How well do first-principles methods describe C30H10F6N2O4S2 (P21/c)?

Volume. Calculations give 11.24 Å³/atom with HSE06+D3(BJ), 10.85 Å³/atom with r2SCAN+D3(BJ) and 10.77 Å³/atom with rVV10. In the lab it is 11.15 Å³/atom (296 K, diffraction).